First-principles data

Crystal; Space group; System; Theory; Remark; Result; measured
cubic BaTaO3; Pm-3m; -; r2SCAN+rVV10; -; bulk modulus 201 GPa; -
monoclinic CsCa2Nb3O10; P21/c; -; DFT-r2SCAN; -; calculated least direct gap 2.58 eV; CsCa2Nb3O10 (Pna21): band gap = 3.65 eV (powder, diffuse reflectance)
Sr4NiGe3Te4O24; P312; -; DFT-r2SCAN; -; "density 5.23 g/cm³; energy above competing phases 0 meV/atom; cohesive energy 4.69 eV/atom"; -
triclinic CuZn10Ga3Al4V6N24; P1; Li substitutional on Zn; r2SCAN, against HSE06's band edges; -; "defect's acceptor level, above the valence-band top 0.29 eV; defect's deepest level, from the nearer band edge 0.29 eV; peak energy of the acceptor's emission 1.71 eV; defect's classical barrier to capture 3.52 eV"; -
corundum-type Mg4Ta2O9; -; -; r2SCANh; -; volume 10.7 Å³/atom; volume = 10.82 Å³/atom (diffraction)
orthorhombic Y3NTe3; Pnma; -; a learned potential, on a structure that the potential relaxed and DFT didn't; -; "volume by a learned potential, on a structure that it relaxed and DFT didn't 26.80 Å³ per atom; formation energy by a learned potential, on a structure that it relaxed and DFT didn't -1.712 eV per atom; energy above rivals by a learned potential, on a structure that it relaxed and DFT didn't 34 meV per atom"; -
trigonal MgAl2S4; P-3m1; -; r2SCAN+rVV10; -; "density 2.39 g/cm³; energy above competing phases 36 meV/atom; cohesive energy 4.46 eV/atom"; -
orthorhombic Ca8Au3Si12; Cmmm; -; DFT-r2SCAN; -; "shear modulus 49 GPa; Young's modulus 118 GPa"; -
Ca2TeSe; Pmmn; -; r2SCAN+rVV10; -; "density 4.13 g/cm³; energy above competing phases 23 meV/atom; cohesive energy 4.52 eV/atom"; -
ZnSnN2; Pmc21; -; DFT-r2SCAN; -; calculated band gap 0.47 eV; -
Nd3As4Se3; Pm; (100) surface; r2SCAN+rVV10; -; surface energy 0.52 J/m2; -
rhombohedral MgAl4N4; R-3m; -; DFT-HSE06; -; calculated band gap 1.61 eV; -
monoclinic Th7Co4Ge2Si7; Pm; compare: mixture; RPBE; -; "volume in RPBE 20.97 Å³ per atom; formation energy in RPBE -0.738 eV per atom; largest moment on an atom in RPBE 0.00 μB"; -
cubic FeNi2Zn; Fm-3m; -; DFT-r2SCAN; -; formation energy -0.13 eV/atom; -
B2 YIr; Pm-3m; -; DFT-r2SCAN; -; formation energy -0.86 eV/atom; formation enthalpy = -0.683 eV/atom (powder, direct synthesis calorimetry at 1473 K)
monoclinic Sr2CoRuO6; C2/m; -; DFT-r2SCAN; -; net magnetic moment 0.00 μB/atom; -
monoclinic Ag7NiAl7SiTe16; P2; -; HSEsol; -; net magnetic moment 0.03 μB/atom; -
monoclinic Ag3Ga2O6; C2/m; -; DFT-r2SCAN; the magnetic order is undecided; "largest atomic moment 0.28 μB; magnetisation 0.08 T; size of the spin polarisation at Fermi level 40 %; lead of parallel spins over the best other order -0.2 meV per magnetic atom"; -
PSeBr; P21/c; -; r2SCAN+rVV10; -; "shear modulus 7 GPa; Young's modulus 18 GPa"; -
LaPd5; P6/mmm; (10-13) surface; DFT-r2SCAN; -; surface energy 1.58 J/m2; -
monoclinic Ti8Nb3SbO26; P2/m; -; r2SCAN+U; -; "shear modulus 66 GPa; Young's modulus 176 GPa"; -
Ru4GeSi5; Pca21; -; DFT-HSE06; -; calculated band gap 1.06 eV; -
monoclinic Ba7LaCoFe3S16; Pm; -; r2SCAN+rVV10; -; net magnetic moment 0.11 μB/atom; -
monoclinic Co4Sc3Cr2V3O16; P2; -; DFT-HSE06; -; calculated least direct gap 2.90 eV; -
cubic LaNb7Cr16; P-43m; -; DFT-r2SCAN; -; formation energy 0.29 eV/atom; -
Li2VO3(OH); P21; -; the RPA on parting layers (on PBEsol's orbitals, with r2SCAN+rVV10's spacing and relaxation); -; exfoliation energy by the RPA 26.2 meV/Å²; -
tetragonal Ag8Ir8O27; P-4m2; -; DFT-r2SCAN; -; volume 11.9 Å³/atom; -
tetragonal ScTiSb; P4/nmm; -; r2SCAN+rVV10; -; bulk modulus 98 GPa; -
monoclinic Li17EuTa18O35N; Cm; -; DFT-r2SCAN; the magnetic order is undecided; "largest atomic moment 6.46 μB; magnetisation 0.12 T; lead of parallel spins over the best other order 0.0 meV per magnetic atom"; -
SnSiO4; I41/amd; -; r2SCAN+rVV10; -; volume 10.5 Å³/atom; -
(112)-oriented tetragonal LaAuAl3 surface; I4mm; -; DFT-r2SCAN; -; surface energy 1.22 J/m2; -
W3Se4; R-3; -; r2SCAN+rVV10; -; net magnetic moment 0.00 μB/atom; -